First-principles data

alpha-quartz SiO2 (space group P3121) was studied in rigid-ion Morse (force field), where its shear modulus (Hill average) equals 40.80 GPa, its Young's modulus (Hill average) equals 90.16 GPa, its elastic constant C11 equals 86.70 GPa, its elastic constant C12 equals 8.78 GPa, its elastic constant C13 equals 11.76 GPa and its elastic constant C33 equals 106.3 GPa. Experiment gives it a shear modulus of 44.1 GPa (single crystal, Hill average of measured single-crystal constants), a Young's modulus of 76 GPa (quartz, single crystal, whisker, along whisker axis), a C11 of 86.74 GPa (quartz, single crystal, 298 K), a C12 of 7 GPa (α quartz, single crystal, constant electric field), a C13 of 11.9 GPa (experiment quoted from Kushibiki et al.) and a C33 of 107.1 GPa (α-quartz, single crystal, 298 K).
Within PBEsol, tetragonal CaIn2Se4 (space group #121) (remark: doubtful: it includes the strain energy of another functional's geometry) is found to have a formation energy of -0.82 eV/atom.
Within MACE-MPA-0 (machine-learned potential), Cu2TaNbO6 (space group R-3) is found to have a shear modulus (Hill average) of 64.78 GPa, a Young's modulus (Hill average) of 175.3 GPa, a Poisson's ratio (Hill average) of 0.353, a longitudinal speed of sound in a polycrystal of 6.302 km/s, a transverse speed of sound in a polycrystal of 3.001 km/s and an elastic Debye temperature of 445.6 K.
cubic Fe13Sn3 (space group #221) (at 10 GPa) was studied in PBEsol, where its lattice constant a equals 5.753 Å, its density equals 9.436 g/cm³, its mean distance to the nearest neighbour equals 2.429 Å, its shortest distance from Sn to its first shell of neighbours equals 2.536 Å, its longest distance from Sn to its first shell of neighbours equals 2.536 Å and its change in volume equals -5.064 %.
Ti2Nb2Co5Ni (space group P4/mmm) (+0.75% uniaxial strain along [110]) was studied in PBE, where its mean transverse strain equals -0.239 %.
tetragonal NaCuCdTe2 (space group #115) was studied in PBE+D3(BJ)+SOC, where its calculated smallest direct gap equals 0.211 eV.
Within PBE, a nanosheet of NbMo2S3Se3 (biaxial in-plane strain ε = +0.5%) (remark: doubtful) is found to have a work function of 5.45 eV.
rhombohedral Cs2FCl (space group #166) was studied in PBEsol, where its lowest optical phonon at the zone centre (negative if imaginary) equals 46.55 cm⁻¹.
SiGe3 (space group P-4m2) (-1% biaxial strain in the (001) plane) was studied in revPBE, where its calculated smallest direct gap equals 0.744 eV.
A15 Ta3Sn (biaxial ε∥ = -1.2%, (001) plane) was studied in PBEsol, where its density of states within about 0.2 eV of the Fermi level equals 1.109 states/eV per atom, its energy relative to the unstrained cell equals 4.735 meV/atom and its mean in-plane stress, positive in tension equals -4.042 GPa.
Within PBE, rhombohedral FeAuNi2 (space group #166) is found to have a magnetic moment of 1.00 μB/atom.
Sc3BN4 (space group Pm) was studied in PBEsol, where its density equals 3.506 g/cm³, its mean distance to the nearest neighbour equals 1.832 Å, its lattice constant a equals 4.549 Å, its lattice constant b equals 3.629 Å, its lattice constant c equals 11.57 Å and its β of the conventional cell equals 91.51 °.
3R-MoSe2 (space group R3m) (+0.75% biaxial strain in the (0001) plane) was studied in LDA (VWN), where its hole mass (harmonic mean over directions) equals 0.829 m_e. As measured, MoSe2 (P63/mmc) has a hole mass of 0.6 m_e (monolayer, 80 K, micro-ARPES).
monoclinic Ga5PAs3Sb (space group #8) (keeping the In5PAs3Sb lattice) was studied in HSE06 (remark: doubtful: the step to a band edge, which was taken from another method's bands, may not hold here), where its calculated band gap equals 0.00 eV.
monoclinic PdNi3 (space group #12) was studied in revPBE, where its density of states within about 0.2 eV of the Fermi level equals 1.670 states/eV per atom, its spin polarisation near the Fermi level equals -80.29 % and its largest spin moment on one atom equals 0.746 μB.
orthorhombic Ti4CrN5 (space group #71) was studied in SevenNet-0 (machine-learned potential), where its lowest optical phonon at the zone centre (negative if imaginary) equals 88.02 cm⁻¹.
Within PBE, orthorhombic Al4PAs2Sb (space group #39) (remark: doubtful: it includes the strain energy of another functional's geometry) is found to have a formation energy of -0.43 eV/atom.
orthorhombic Nb3MoO8 (space group #65) was studied in SevenNet-0 (machine-learned potential), where its volume equals 12.4 Å³/atom.
tetragonal ScAsO4 (space group #119) (keeping the ScSbO4 lattice) was studied in PBEsol0, where its calculated smallest direct gap equals 6.883 eV.
rhombohedral Zn5SSe4 (space group #160) was studied in PET-MAD-S 1.6+D3(BJ) (machine-learned potential), where its volume equals 21.7 Å³/atom.
cubic Cs2PbF6 (space group #225) (at 0.5 GPa) was studied in revTPSS, where its calculated smallest direct gap equals 4.188 eV.
Within PET-OMAD-S (machine-learned potential), rhombohedral PbSc2B2O7 (space group #155) (-2% [0001] uniaxial strain) is found to have a volume of 16.5 Å³/atom.
Ga2AlPAs2 (space group P3m1) (+1% biaxial strain in the (0001) plane) was studied in r²SCAN+D3(BJ)-ATM, where its calculated smallest direct gap equals 1.388 eV.
tetragonal TiNb2CN2 (space group #107) (under uniaxial strain of +1.6% in the [001] direction, other dimensions fixed) was studied in PBE, where its density of states within about 0.2 eV of the Fermi level equals 0.408 states/eV per atom, its energy relative to the unstrained cell equals 4.443 meV/atom and its uniaxial stress, positive in tension equals 8.087 GPa.
Within HSE06@PBE, orthorhombic Ca2In2O5 (space group #46) ((001) in-plane biaxial strain of +1%, no out-of-plane cell relaxation) is found to have a calculated smallest direct gap of 2.181 eV.
Within MACE-MPA-0 (machine-learned potential), trigonal Cu2InGaO4 (space group #164) is found to have a shear modulus (Hill average) of 43.82 GPa, a Young's modulus (Hill average) of 118.1 GPa, an elastic constant C11 of 176.9 GPa, an elastic constant C12 of 83.61 GPa, an elastic constant C13 of 87.23 GPa and an elastic constant C33 of 336.8 GPa.
Within PET-OMat-S (machine-learned potential), otavite (CdCO3) (space group #167) (biaxial ε∥ = -2.4%, (10-10) plane) is found to have a volume of 11.8 Å³/atom. In the lab, unstrained CdCO3 (R-3c) shows a volume of 11.39 Å³/atom (diffraction).
CaMgSeTe (space group R3m) was studied in PET-OMat-S (machine-learned potential), where its volume equals 26.6 Å³/atom.
Within PBE, monoclinic InB4AlSb6 (space group #8) is found to have a density of states within about 0.4 eV of the Fermi level of 0.112 states/eV per atom.
Within PBEsol, In3GaP2As2 (space group Cm) (+3% biaxial strain in the (001) plane) is found to have a volume of 26.2 Å³/atom.
LuNaSSe (space group I41md) (+1.5% uniaxial strain along [110]) was studied in PBE0+D3(BJ)-ATM, where its calculated smallest direct gap equals 3.580 eV.
Within GW (G0W0 from LDA), rock salt ZnO (space group #225) (biaxial ε∥ = -2%, (111) plane) is found to have a calculated band gap of 2.42 eV. In the lab, unstrained ZnO (phase not stated) shows a band gap of 3.37 eV (direct, bulk, approximate).